Simulation summary

Q: What does GGA-PBEsol give for Sn_Ti in HfTiCO [R3m, No. 160] (1 in 7)?
A: The lattice constant a is 3.174 Å, the lattice constant c is 15.49 Å, the mean distance from the doped site to its 6 nearest neighbours is 2.399 Å and the change in volume per atom is 3.204 %.

Task: estimate the GGA-PBEsol result for the (10-10) delafossite CuRhO2 surface (3.6 Å film) (remark: doubtful: it includes the strain energy of another functional's geometry).
Answer: surface energy 1.15 J/m²

Task: estimate the SevenNet-l3i5 (machine-learned potential) result for rock-salt barium sulfide.
Answer: volume 33.7 Å³ per atom
When it is measured, the volume is 32.58 Å³/atom (diffraction).

Q: What does LAK give for Sb_P (site 3 of 5) in ordered In0.4Ga0.2Al0.4P [Cm, No. 8] (1 in 15) (remark: doubtful: it includes the strain energy of another functional's geometry)?
A: The substitution energy is 0.92 eV.

Q: What does GGA-PBEsol give for NiAs-type vanadium phosphide?
A: The density of states within about 0.2 eV of the Fermi level is 0.608 states/eV per atom and the mean Fermi velocity is 2.484 10⁵ m/s.

Task: estimate the rev-vdW-DF2 result for the (110) AgTaS3 surface [Cmcm, No. 63] (13.2 Å film) (remark: doubtful: it includes the strain energy of another functional's geometry).
Answer: surface energy 1.07 J/m²

Q: What does GGA-PBE give for the (110) surface of B2 NiAl [Pm-3m] (6.1 Å film)?
A: The work function is 4.73 eV.
As measured, the (110) surface of NiAl (Pm-3m) has a work function of 4.81 eV (CsCl structure (B2), (110) face, photoemission low-energy cutoff).

Task: estimate the r²SCAN result for the (010) ordered Sc0.5In0.5N surface [C2/m, No. 12] (8.1 Å film).
Answer: electron affinity 4.07 eV

Task: estimate the PBE+D3(BJ) result for a freestanding sheet of ordered In0.5Ga0.5Se [P63mc, No. 186] (3 layers).
Answer: computed smallest direct gap 0.829 eV

Task: estimate the WC result for Ga_In in a sheet of BiInSe3 (under -0.8% of biaxial strain in its plane, 1 in 7) (remark: doubtful).
Answer: ionization potential 5.95 eV

Task: estimate the r²SCAN result for the (010) surface of K4HfCS6 [Imm2] (17.0 Å film).
Answer: mean distance to the nearest neighbour 2.377 Å, distance between the film's outermost nuclei 15.56 Å and shortest distance between two atoms 1.704 Å

Q: What does PBEsol+D3 give for a neutral In vacancy in wurtzite InN [P63mc] (36-atom cell)?
A: The net spin moment of the cell is 2.991 μB and the largest spin moment on one atom is 0.609 μB.